When AuInO2 in P6_3/mmc is calculated with HSE06, the calculated band-gap energy is 1.09 eV.

We ran DD-RSH-CAM on Ge3O8Sn in Pmmm and found that its calculated band-gap energy is 4.71 eV.

We ran PBEsol on Ba3Hf2ZrO9 in Cmmm and found that its calculated band-gap energy is 3.42 eV.

We ran B1WC on KNaO6Ta2 in Fm-3m ((001) in-plane biaxial strain of -4.5%) and found that its calculated band-gap energy is 3.62 eV.

When thallium oxychloride (TlOCl) in Pmmn is calculated with SCAN+rVV10, the calculated band-gap energy is 0.97 eV.

When unstrained Sr2TiO4 (I4/mmm) is measured, the band gap is 3.52 eV (powder, 295 K, diffuse reflectance). We ran LAK on Ruddlesden-Popper strontium orthotitanate in I4/mmm ((110) in-plane biaxial strain of +1.5%) and found that its calculated band-gap energy is 2.58 eV.

We ran r2SCAN0 on CZTS (Cu2ZnSnS4) in I-42m (uniaxial strain ε = -1.5% along [100]) and found that its calculated band-gap energy is 2.01 eV.

When lanthanum orthoantimonate (LaSbO4) in I4_1/a is calculated with DD-RSH-CAM, the calculated band-gap energy is 6.06 eV.

When Ba2H7Re in Cm ((001) in-plane biaxial strain of -0.8%) is calculated with HISS+SOC, the calculated band-gap energy is 2.63 eV.

We ran SCAN+rVV10 on Y3LuNi4Sb4 in P-43m and found that its calculated band-gap energy is 0.36 eV.

We ran HSE06 on CsHIRb3Te in Imm2 and found that its calculated band-gap energy is 2.85 eV.

When Br6CaLi2Pb in R3 is calculated with HSE06, the calculated band-gap energy is 4.62 eV.

When Hf2Mo in C2/m is calculated with rSCAN, the calculated band-gap energy is 0.00 eV.

We ran r²SCAN on Se3SnTe2Zn4 in Cm and found that its calculated band-gap energy is 1.43 eV.

We ran r²SCAN on PtTi2 in I4/mmm and found that its calculated band-gap energy is 0.00 eV.

We ran AM05 on Au4CsP2Rb in I-4m2 and found that its calculated band-gap energy is 1.18 eV.

We ran HSE06 on NiSiZr in P-62m and found that its calculated band-gap energy is 0.00 eV.

When Sc3ZnAl2 in P4/mmm (-1.5% biaxial strain in the (110) plane) is calculated with PBEsol, the calculated band-gap energy is 0.00 eV.

As measured, CdSe (P63mc) has a band gap of 1.73 eV (wurtzite, at Γ). When hexagonal cadmium selenide is calculated with DD-r2SCANH, the calculated band-gap energy is 1.97 eV.

When Al2BGa2P5 in R3m ((10-10) in-plane biaxial strain of +0.5%) is calculated with mBEEF, the calculated band-gap energy is 1.26 eV.

We ran GW (G0W0 from PBE) on thallium niobate (TlNbO3) in P4mm and found that its calculated band-gap energy is 2.94 eV.

Experiment gives unstrained WS2 (2H, P63/mmc) a band gap of 1.4 eV (bulk, indirect). When 2H-tungsten disulfide (shear strain of +4.5% between the [0001] and [1-100] directions) is calculated with MN12-SX, the calculated band-gap energy is 1.61 eV.

When IrMo2Pd5 in Amm2 (shear strain of +1.12% between the [100] and [001] directions) is calculated with MS-B86bl, the calculated band-gap energy is 0.00 eV.

We ran LDA on BiPTl2 in I-42d (constrained to the In2PBi lattice) and found that its calculated band-gap energy is 0.00 eV.